Within r2SCAN+rVV10, orthorhombic GeIn2S2Te2 (#44) is found to have an electronic density of states near the Fermi level (within about 0.2 eV) of 0.242 states/eV per atom.
Within PW91, rhombohedral Ta2VC2 (#166) is found to have a calculated energy band gap of 0.00 eV.
Within PBEsol, monoclinic Ga3AlN4 (#6) (at 20 gigapascals) (remark: doubtful) is found to have a hole eff. mass (directional harmonic avg.) of 0.634 m_e.
A sheet of MoSTe (-2% biaxial strain in its plane) was studied in HSE06@PBE (remark: doubtful), where its IP equals 4.70 eV.
monoclinic V2Co3Cu3 (#12) was studied in PET-OMat-S (machine-learned potential), where its K0 equals 185 GPa.
Within vdW-DF-cx, trigonal ReSnTe4 (#156) (remark: doubtful: it includes the strain energy of another functional's geometry) is found to have an E_f of 0.21 eV/atom.
Within r2SCAN+D3(BJ), moschelite (dimercury diiodide) is found to have a mean atomic volume of 35.9 Å^3/atom. Experiment gives HgI (I4/mmm) a volume of 34.92 Å³/atom (150 K, diffraction).
Within PBE+D3(BJ), monoclinic Nb4SSe7 (#6) (remark: doubtful) is found to have an electronic density of states near the Fermi level (within about 0.4 eV) of 0.693 states/eV per atom.
Ga2AlP3 (Cc) (+1.5% uniaxial strain along [001]) was studied in HSE06@PBE, where its calculated Eg (direct) equals 2.729 eV.
Within WC, hexagonal ScAuSi (#187) (biaxially strained by -0.5% in the (0001) plane) (remark: doubtful: the average over energy may be far from the value at the Fermi level itself, and can even change the other way) is found to have an electronic density of states near the Fermi level (within about 0.2 eV) of 0.382 states/eV per atom.
Within HSE06@PBE, cubic silver(I) sulfide (#224) is found to have a calculated Eg (direct) of 2.766 eV. Experiment gives Ag2S (monoclinic phase I (distorted anti-PbCl2 type), P21/c) a band gap of 0.9 eV (synchrotron IR transmission).
Within SevenNet-0 (machine-learned potential), wurtzite gallium mononitride (#186) (at 7.5 gigapascals) is found to have a min. optical phonon freq. at Γ (imag. as negative) of 133.4 cm-1.
trigonal Si3CSn2 (#156) was studied in PBE, where its electronic density of states near the Fermi level (within about 0.2 eV) equals 0.233 states/eV per atom.
trigonal Sn2Ge2S7Se (#156) was studied in PET-OMat-S+D3(BJ) (machine-learned potential) (remark: without LO-TO splitting), where its highest phonon wavenumber at q = 0 (without LO–TO splitting) equals 379 cm-1.
orthorhombic K2CdCoP2 (#64) was studied in PBE, where its magnetic moment equals 0.00 Bohr magnetons per atom.
La4Zr3O12 (R-3) (-0.8% biaxial strain in the (10-10) plane) was studied in PBE, where its hole eff. mass (directional harmonic avg.) equals 1.170 m_e, its strain energy Es equals 1.409 meV per atom and its mean biaxial stress (tension positive) equals -1.823 GPa.
Within PBEsol, AuLi (P63/mmc) (on the lattice of AuSn) is found to have a min. optical phonon freq. at Γ (imag. as negative) of 66.23 cm-1.
rhombohedral ZrSiGe2 (#160) was studied in PBEsol (remark: doubtful: it includes the strain energy of another functional's geometry), where its E_f equals 0.28 eV/atom.
Within vdW-DF-cx, rhombohedral CdZnSe2 (#160) (biaxially strained by +2% in the (0001) plane) is found to have a mean atomic volume of 25.9 Å^3/atom.
Within PBE, a two-dimensional structure of niobium(IV) selenide (strained +2.4% along both in-plane axes) is found to have a work function of 5.60 eV.
Within PBEsol, LiNi6In3Sb3 (P-6m2) is found to have an E_f of -0.21 eV/atom.
Within PBEsol, rhombohedral strontium tin oxide (#166) (lattice parameters set to SrTiO3 values) (remark: without LO-TO splitting) is found to have a highest phonon wavenumber at q = 0 (without LO–TO splitting) of 885 cm-1.
Within PET-OMAD-S (machine-learned potential), rhombohedral Hf4S7Se (#160) (remark: without LO-TO splitting) is found to have a highest phonon wavenumber at q = 0 (without LO–TO splitting) of 322 cm-1.
ScNbO4 (P-4m2) (on the lattice of YNbO4) was studied in PBE, where its calculated energy band gap equals 1.78 eV. Experiment gives unstrained ScNbO4 (monoclinic wolframite-type, P2/c) a band gap of 4.8 eV (powder, UV-vis diffuse reflectance).
orthorhombic VAsBr (#65) (at 3 gigapascals) was studied in HSE03, where its calculated energy band gap equals 0.00 eV.
hexagonal zirconium(III) nitride (#194) (starting from the P63/mmc structure) was studied in PBEsol, where its cell length a equals 3.165 Å, its cell length c equals 5.441 Å, its theoretical density equals 7.404 g cm⁻³, its avg. NN distance rNN equals 2.278 Å and its closest interatomic contact involving zirconium equals 2.278 Å. Experimentally, ZrN (cubic, Fm-3m) has a density of 7.09 g/cm³ (298 K).
Within RPBE, a sheet of NaSbSeTe (-2.4% uniaxial strain along a shortest lattice vector) is found to have a hole eff. mass (directional harmonic avg.) of 0.280 m_e, a strain energy Es of 3.029 meV per atom and a uniaxial stress (tension positive) of -1.549 N/m.
cubic Tm2Mn2O7 (#227) was studied in PBE+U, where its mean atomic volume equals 11.2 Å^3/atom.
Within r²SCAN, Sn3SiO8 (Cmmm) is found to have a hole eff. mass (directional harmonic avg.) of 1.545 m_e.
β-trisilicon tetranitride (ε_biax = +2% in the (10-10) plane, all other strains zero) was studied in HSE06@PBE, where its calculated energy band gap equals 5.45 eV. In the lab, unstrained Si3N4 (amorphous) shows a band gap of 5.0 eV (298 K).
orthorhombic Hf2MoCN2 (#44) was studied in PBE, where its theoretical density equals 11.89 g cm⁻³, its avg. NN distance rNN equals 2.205 Å, its cell length a equals 3.179 Å, its b-axis length equals 4.503 Å, its cell length c equals 9.618 Å and its average Mo-site bond length (6 nearest neighbors) equals 2.277 Å.
orthorhombic K4AgInH8 (#65) was studied in PBE, where its E_f equals 0.07 eV/atom.